According to DFT (PBE), PbZrO₃ in I4/m, No. 87 has a hole eff. mass (directional harmonic avg.) of 1.164 m0.
At the DFT-LDA level, Y₃AlN₄ in R-3m, No. 166 (cell parameters taken from Y₃ScN₄) shows a polycrystalline shear modulus in the Voigt-Reuss-Hill approximation of 74.55 GPa, an aggregate Young's modulus Y (VRH) of 192.3 GPa, an elastic constant C11 of 274.5 GPa, an elastic constant C12 of 118.0 GPa and an elastic constant C13 of 62.22 GPa.
At the GW (G0W0@PBE) level, MgF2 in P-3m1 shows a computed Eg^dir of 11.03 eV. As measured, MgF2 (P42/mnm) has a band gap of 12.4 eV (reflectance).
At the TPSS level, ReNbTe₄ in P-6m2, No. 187 (pressure: 4 GPa) shows a density of states within about 0.2 eV of the Fermi energy of 0.809 states/eV per atom.
According to DFT (r2SCAN), Mg2SnSiO6 in R3 has a computed energy gap of 4.40 eV.
According to PET-MAD-S 1.6 (machine-learned potential), zinc-blende AlP in F-43m has a bulk modulus K of 80 GPa. As measured, it has a bulk modulus of 95 GPa.
According to AM05, CdHgZn₂S₄ in Cm, No. 8 (-1% isotropic strain within the (100) plane) has a hole eff. mass (directional harmonic avg.) of 0.307 m0, a strain energy per atom of 1.448 meV per atom and an average in-plane stress (tensile positive) of -1.050 GPa.
At the DFT (PBE) level, AuZn₃ in Pm-3m, No. 221 shows a Drude ħω_p (rms average over x, y and z) of 9.149 eV, a directionally averaged resistivity–mean free path product of 8.296 10⁻¹⁶ Ω m², a Poisson's ratio from the Hill-averaged bulk and shear moduli of 0.437, an isotropic aggregate VP of 3.253 km s⁻¹, a vt (polycrystal) of 1.091 km s⁻¹ and a Debye temperature from elastic constants of 148.0 K.
According to DFT (r2SCAN), RbZn₂BO₃Cl₂ in R32, No. 155 has an average volume per atom of 21.7 Å3/atom.
According to EAM (force field), AgNi in P4/mmm, No. 123 (+2.4% [001] uniaxial strain, lateral dimensions fixed) has a strain energy per atom of 3.794 meV per atom and a uniaxial stress (+ tensile, − compressive) of 3.454 GPa.
According to DFT-LDA, Ag₂CuAl in P3m1, No. 156 (pressure: 2.5 GPa) has a density of states within about 0.2 eV of the Fermi energy of 0.213 states/eV per atom and a Fermi velocity averaged over the Fermi surface of 9.777 10⁵ m/s.
According to DFT (r2SCAN), TaPV₂O₁₀ in Pm, No. 6 has a computed energy gap of 1.50 eV.
At the SevenNet-l3i5 (machine-learned potential) level, YNbO₂S₂ in P-4m2, No. 115 shows an enthalpy of formation of -1.56 eV per atom.
At the DFT (PBE) level, Ta₂Nb₂C₂TeS in Pmm2, No. 25 (+2% strain applied along the [010] axis) shows a distance from C to its farthest first-shell neighbor of 2.391 Å and an average transverse strain of -0.635 %.
At the DFT (r2SCAN) level, AuCoAs in P-62m, No. 189 (remark: doubtful: the run may have ended in a false, metastable or unconverged electronic or spin state) shows a magnetization M of 0.52 Bohr magnetons per atom.
At the DFT (PBE) level, SnZr₂SiO₈ in P-42m, No. 111 (pressure: 7.5 GPa) shows an electron band mass of 0.82 m0.
At the DFT (PBE) level, YCo₉Si₄ in I4/mcm, No. 140 shows an enthalpy of formation of -0.49 eV per atom.
According to DFT (PBE), MgHgW₂O₈ in P2, No. 3 has a computed energy gap of 2.40 eV.
At the PET-OMat-S (machine-learned potential) level, Ge9Si in I-4m2 shows an elastic constant C44 of 54.85 GPa, a Poisson's ratio from the Hill-averaged bulk and shear moduli of 0.197, an empirically predicted hardness HV of 6.675 GPa, an isotropic aggregate VP of 4.934 km s⁻¹, a vt (polycrystal) of 3.031 km s⁻¹ and a Debye temperature from elastic constants of 347.6 K.
According to DFT-LDA, SnGeSb₄Te₈ in R-3m, No. 166 (+1.6% strain applied along the [11-20] axis) (remark: doubtful: the gap is so narrow that the bands may be crossed or inverted) has a computed energy gap of 0.13 eV.
According to DFT (PBEsol), Ga3PAs2 in P3m1 has an elastic constant C33 of 154.2 GPa, an elastic constant C44 of 41.23 GPa, a Poisson's ratio from the Hill-averaged bulk and shear moduli of 0.242, an empirically predicted hardness HV of 7.024 GPa, an isotropic aggregate VP of 5.247 km s⁻¹ and a vt (polycrystal) of 3.063 km s⁻¹.
At the HSEsol level, InScO₃ in R32, No. 155 shows a computed energy gap of 4.18 eV.
At the PBE0 level, ScTaO4 in Cmmm (-1.2% biaxial strain in the (001) plane) shows a computed energy gap of 4.85 eV.
According to DFT (PBE), K2NiF4-type Sr₂MnO₄ (+0.8% isotropic strain within the (001) plane) (remark: doubtful) has an electron band mass of 0.38 m0.
At the PET-MAD-S 1.6+D3(BJ) (machine-learned potential) level, PbSiP₂ in R3m, No. 160 (remark: without LO-TO splitting) shows a top zone-centre optical mode of 517 1/cm.
At the DFT (PBE) level, Ti₃Hg in Pm-3m, No. 221 shows an average volume per atom of 17.8 Å3/atom. Experimentally, it has a volume of 18.07 Å³/atom (diffraction).
At the DFT (r2SCAN) level, RbSr₂AsBr₂ in P-6m2, No. 187 shows a hole eff. mass (directional harmonic avg.) of 0.869 m0, a polycrystalline shear modulus in the Voigt-Reuss-Hill approximation of 14.09 GPa, an aggregate Young's modulus Y (VRH) of 35.60 GPa, an elastic constant C11 of 45.36 GPa and an elastic constant C12 of 19.93 GPa.
At the SevenNet-0 (machine-learned potential) level, Cs₃FeF₆ in Fm-3m, No. 225 shows a lowest ω_opt(Γ) (< 0 if imaginary) of -60.81 1/cm.
At the MS2 level, CoSi in Pmmn, No. 59 shows a density of states within about 0.2 eV of the Fermi energy of 0.333 states/eV per atom, a Fermi velocity averaged over the Fermi surface of 4.321 10⁵ m/s, an electron spin polarization in an energy window around EF of -8.97 % and a maximum local spin moment of 0.670 Bohr magnetons.
According to DFT (PBEsol), Ga₃Al₃N₄P₂ in Cm, No. 8 (-1.2% isotropic strain within the (001) plane) has a density of states within about 0.4 eV of the Fermi energy of 0.039 states/eV per atom, a strain energy per atom of 2.972 meV per atom and an average in-plane stress (tensile positive) of -2.888 GPa.
At the r2SCAN+D4 level, CuInCl4 in P2/m shows an electron band mass of 0.57 m0.
According to GW (G0W0@PBE), W₂S₃Te in P3m1, No. 156 has a computed Eg^dir of 1.569 eV.